Calculated properties

[r²SCAN+D3(BJ)] ZrSe2 (Fm-3m, #225): density of states within about 0.2 eV of the Fermi energy = 0.375 states/eV per atom, average band velocity magnitude at E_F = 2.806 10⁵ m/s, E − E(P21/c) = 254.6 meV/atom
[DFT (r2SCAN)] TiC (Fm-3m, #225), same cell size and shape as VC: density of states within about 0.2 eV of the Fermi energy = 0.119 states/eV per atom
[optB86b-vdW] ThCo5 (P6/mmm, #191): density of states within about 0.2 eV of the Fermi energy = 1.586 states/eV per atom, spin polarisation in the vicinity of the Fermi level = -65.28 %, largest atomic spin magnetic moment = 1.301 Bohr magnetons [lab value: ordered moment 1.16 μB (for Co, magnetization)]
[DFT (PBEsol)] IrCu (P-6m2, #187), +0.75% (0001) biaxial strain: density of states within about 0.2 eV of the Fermi energy = 1.215 states/eV per atom, average band velocity magnitude at E_F = 2.916 10⁵ m/s, E(ε) − E(0) = 2.559 meV/atom, half-trace of the in-plane stress tensor (compression negative) = 4.086 GPa
[RPBE] cubic ScN, uniaxial strain ε = -3.6% along [110]: density of states within about 0.2 eV of the Fermi energy = 0.022 states/eV per atom, E(ε) − E(0) = 18.66 meV/atom, uniaxial stress σ (positive in tension) = -14.19 GPa
[DFT-LDA] Pd5Ge2Si3 (C2/m, #12), under 4 GPa (remark: doubtful: the average over energy may be far from the value at the Fermi level itself, and can even change the other way): density of states within about 0.2 eV of the Fermi energy = 0.323 states/eV per atom
[DFT (PBE)] PtNi3Ge2Si2 (Pm), +1.5% biaxial strain in the (100) plane: density of states within about 0.2 eV of the Fermi energy = 0.353 states/eV per atom, E(ε) − E(0) = 3.973 meV/atom, half-trace of the in-plane stress tensor (compression negative) = 3.041 GPa
[rev-vdW-DF2] PtNi3Al4 (Cmmm, #65): density of states within about 0.2 eV of the Fermi energy = 0.370 states/eV per atom
[DFT (r2SCAN)] MnCoPd3Pt3 (Pmm2, #25): density of states within about 0.2 eV of the Fermi energy = 0.726 states/eV per atom, spin polarisation in the vicinity of the Fermi level = -21.35 %, largest atomic spin magnetic moment = 4.108 Bohr magnetons
[rSCAN] TaReSe4 (P-6m2, #187), under 0.5 GPa: density of states within about 0.2 eV of the Fermi energy = 0.720 states/eV per atom
[DFT (PBEsol)] Ag5NiSn2 (Pmm2, #25), uniaxial strain ε = -2% along [100]: density of states within about 0.2 eV of the Fermi energy = 0.317 states/eV per atom
[PW91] NbW6 (C2/m, #12): density of states within about 0.2 eV of the Fermi energy = 0.387 states/eV per atom
[PBE+D3(BJ)] In2Sb2SeTe5 (Pm, #6), same cell size and shape as As2Sb2SeTe5 (remark: doubtful): density of states within about 0.2 eV of the Fermi energy = 0.195 states/eV per atom
[DFT (PBEsol)] Co2Ni (Cm, #8), [001] axis strained by +3%, remaining dimensions unchanged: density of states within about 0.2 eV of the Fermi energy = 0.976 states/eV per atom, spin polarisation in the vicinity of the Fermi level = -69.36 %, largest atomic spin magnetic moment = 1.653 Bohr magnetons, E(ε) − E(0) = 9.996 meV/atom, uniaxial stress σ (positive in tension) = 10.19 GPa
[revPBE] HgSnN2 (R3m, #160): density of states within about 0.2 eV of the Fermi energy = 0.247 states/eV per atom, average band velocity magnitude at E_F = 2.003 10⁵ m/s
[DFT-LDA] Cr3Co3Ir2 (P-6m2, #187), +0.8% (0001) biaxial strain: density of states within about 0.2 eV of the Fermi energy = 1.038 states/eV per atom, E(ε) − E(0) = 2.851 meV/atom, half-trace of the in-plane stress tensor (compression negative) = 5.042 GPa
[DFT (PBEsol)] CuZr (Cm, #8), biaxially strained by +2% in the (010) plane, cell otherwise fixed: density of states within about 0.2 eV of the Fermi energy = 1.046 states/eV per atom, E(ε) − E(0) = 10.77 meV/atom, half-trace of the in-plane stress tensor (compression negative) = 5.052 GPa
[DFT (PBEsol)] MnFeTe2 (P-3m1, #164): density of states within about 0.2 eV of the Fermi energy = 0.581 states/eV per atom, spin polarisation in the vicinity of the Fermi level = 7.12 %, largest atomic spin magnetic moment = 3.415 Bohr magnetons
[DFT (PBEsol)] TiSi2C2Sn (Imm2, #44): density of states within about 0.2 eV of the Fermi energy = 0.499 states/eV per atom, spin polarisation in the vicinity of the Fermi level = -6.35 %, largest atomic spin magnetic moment = 0.641 Bohr magnetons
[DFT (PBEsol)] Ta2GeC (Immm, #71): density of states within about 0.2 eV of the Fermi energy = 0.270 states/eV per atom, average band velocity magnitude at E_F = 5.043 10⁵ m/s
[r²SCAN+rVV10] Sr2MnFeO6 (P4/mmm, #123): density of states within about 0.2 eV of the Fermi energy = 0.090 states/eV per atom, spin polarisation in the vicinity of the Fermi level = 64.44 %, largest atomic spin magnetic moment = 3.278 Bohr magnetons
[DFT (PBEsol)] Cu6Zn (R-3m, #166), +1.5% (0001) biaxial strain: density of states within about 0.2 eV of the Fermi energy = 0.285 states/eV per atom, E(ε) − E(0) = 4.101 meV/atom, half-trace of the in-plane stress tensor (compression negative) = 4.015 GPa
[DFT (PBEsol)] Ag2SeP (R-3m), at 5 GPa: density of states within about 0.2 eV of the Fermi energy = 0.474 states/eV per atom, average band velocity magnitude at E_F = 7.576 10⁵ m/s
[GFN1-xTB (tight binding)] Nb2S5 (I4/mmm, #139), under 6 GPa: density of states within about 0.2 eV of the Fermi energy = 1.231 states/eV per atom
[rSCAN] TiTa (Cmmm, #65), uniaxial strain ε = -2.4% along [100]: density of states within about 0.2 eV of the Fermi energy = 1.643 states/eV per atom, average band velocity magnitude at E_F = 3.653 10⁵ m/s
[DFT (r2SCAN)] HfTi3Si4 (Pm): density of states within about 0.2 eV of the Fermi energy = 0.257 states/eV per atom
[DFT (PBEsol)] HfTi3Si2Ge2 (Pm, #6), under 1.5 GPa: density of states within about 0.2 eV of the Fermi energy = 0.281 states/eV per atom
[DFT-LDA] InAlPBi (R3m), -1.5% biaxial strain in the (0001) plane (remark: doubtful): density of states within about 0.2 eV of the Fermi energy = 0.020 states/eV per atom
[AM05] MnP-type WP (Pnma), +2.25% biaxial strain in the (001) plane: density of states within about 0.2 eV of the Fermi energy = 0.446 states/eV per atom
[DFT (PBEsol)] tetragonal rutile VO2 (remark: doubtful): density of states within about 0.2 eV of the Fermi energy = 0.809 states/eV per atom
[AM05] TiVSi4 (F222), -1% biaxial strain in the (100) plane: density of states within about 0.2 eV of the Fermi energy = 0.312 states/eV per atom
[DFT (PBE)] ScNbInC (P6_3mc, #186): density of states within about 0.2 eV of the Fermi energy = 0.348 states/eV per atom